First-principles data

Q: What does r2SCAN+rVV10 give for PbSe (lead(II) selenide) (Cmcm)?
A: The volume is 28 Å³/atom.
In the lab, PbSe (Fm-3m) shows a volume of 28.71 Å³/atom (diffraction).

Task: estimate the PET-OMAD-S (machine-learned potential) result for ZrMoN2 (P-6m2) ((0001)-plane biaxial strain: -0.5%).
Answer: volume 12 Å³/atom

Q: What does SevenNet-l3i5 (machine-learned potential) give for Mg3Zn2O5 (R-3m)?
A: The volume is 10 Å³/atom.

Task: estimate the DFT-PBE result for HfSi2N4 (I-42d).
Answer: volume 11 Å³/atom

Task: estimate the MACE-MPA-0 (machine-learned potential) result for NaLiB2O4 (I-4) (I-4 configuration, 100% heteroatomic pairs).
Answer: volume 8 Å³/atom

Q: What does DFT (LDA) give for Cd3HgSe2Te2 (Pmm2) ((001)-plane biaxial strain: -1%)?
A: The volume is 30 Å³/atom.

Q: What does DFT-PBE give for ZrTiN2 (P4/mmm) ((001)-plane biaxial strain: -1.6%)?
A: The volume is 11 Å³/atom.

Task: estimate the DFT-PBEsol result for SiSn (R3m).
Answer: volume 27 Å³/atom

Task: estimate the DFT-PBE result for Fe (elemental iron) (Fm-3m) (remark: doubtful).
Answer: volume 10 Å³/atom
Experiment gives Fe (Im-3m) a volume of 11.84 Å³/atom (diffraction).

Q: What does DFT-PBE give for SiO2 (silicon dioxide) (P6322)?
A: The volume is 16 Å³/atom.
Experimentally, SiO2 (P3121) has a volume of 12.56 Å³/atom (diffraction).

Task: estimate the PET-MAD-S 1.6 (machine-learned potential) result for NaCl-type indium(III) phosphide.
Answer: volume 21 Å³/atom
As measured, InP (F-43m) has a volume of 25.27 Å³/atom (diffraction).

Task: estimate the DFT-PBEsol result for Gd2O2Se (gadolinium oxyselenide) (P-3m1) (+0.75% [0001] uniaxial strain).
Answer: volume 18 Å³/atom
In experiments on unstrained Gd2O2Se (P-3m1), the volume is 17.81 Å³/atom (diffraction).

Task: estimate the DFT-PBEsol result for La2O3 (P6/mmm) (+1% biaxial strain in the (0001) plane).
Answer: volume 23 Å³/atom
Experiment gives unstrained La2O3 (Ia-3) a volume of 18.62 Å³/atom (diffraction).

Task: estimate the DFT-PBEsol result for VSi5C5Sn (Cm).
Answer: volume 12 Å³/atom

Q: What does PET-OMAD-S (machine-learned potential) give for PbHgTe2 (R-3m) (at 1 GPa)?
A: The volume is 29 Å³/atom.

Q: What does LAK give for zinc blende gallium(III) antimonide (F-43m)?
A: The volume is 31 Å³/atom.

Q: What does DFT (r2SCAN) give for PdAu2In3 (Cmmm) (-2% biaxial strain in the (100) plane)?
A: The volume is 21 Å³/atom.

Task: estimate the MACE-MPA-0 (machine-learned potential) result for Pb4SnSe5 (R-3m).
Answer: volume 30 Å³/atom

Q: What does DFT (r2SCAN) give for CuIn4 (I4/mmm)?
A: The volume is 23 Å³/atom.

Q: What does rigid-ion Morse (force field) give for Li2TiO3 (Immm)?
A: The volume is 9 Å³/atom.
In experiments on Li2TiO3 (C2/c), the volume is 8.86 Å³/atom (diffraction).

Q: What does DFT-PBE give for Hg2PCl (R3m)?
A: The volume is 30 Å³/atom.

Q: What does vdW-DF-C09 give for β-GaS (P63/mmc) (+3% biaxial strain in the (0001) plane)?
A: The volume is 22 Å³/atom.
Measurements on unstrained GaS (P63/mmc) find a volume of 21.57 Å³/atom (diffraction).

Task: estimate the Tersoff (force field) result for 6H-SiC (P63mc) (+2% biaxial strain in the (10-10) plane).
Answer: volume 11 Å³/atom
In experiments on unstrained SiC (6-layer polytype, P63mc), the volume is 10.36 Å³/atom (diffraction).

Q: What does SevenNet-0 (machine-learned potential) give for Sn2PbSi5 (Pm) (+1.2% biaxial strain in the (001) plane)?
A: The volume is 27 Å³/atom.

Q: What does SevenNet-l3i5 (machine-learned potential) give for InGaPBi (Cm)?
A: The volume is 30 Å³/atom.

Q: What does MACE-MPA-0 (machine-learned potential) give for CeNO4 (Cmcm) (-1.5% [100] uniaxial strain)?
A: The volume is 17 Å³/atom.

Q: What does PBE+U give for Ca2Fe2GeO7 (P-421m)?
A: The volume is 14 Å³/atom.

Task: estimate the DFT-PBE result for Sn2CdTe3 (P-3m1).
Answer: volume 31 Å³/atom

Task: estimate the PET-OMAD-S (machine-learned potential) result for MgZnO2 (P4/mmm) (+0.75% biaxial strain in the (001) plane).
Answer: volume 10 Å³/atom

Q: What does DFT-PBEsol give for Cs2PbO3 (Cmc21) (at 1 GPa)?
A: The volume is 22 Å³/atom.

Q: What does DFT-PBEsol give for PdTe2 (palladium ditelluride) (P-3m1) (under 4 GPa)?
A: The volume is 23 Å³/atom.
In experiments on PdTe2 (P-3m1) at ambient pressure, the volume is 23.90 Å³/atom (113 K, diffraction).

Task: estimate the MACE-MPA-0 (machine-learned potential) result for VNb2TaO8 (P2/m) ((100)-plane biaxial strain: -1.5%).
Answer: volume 12 Å³/atom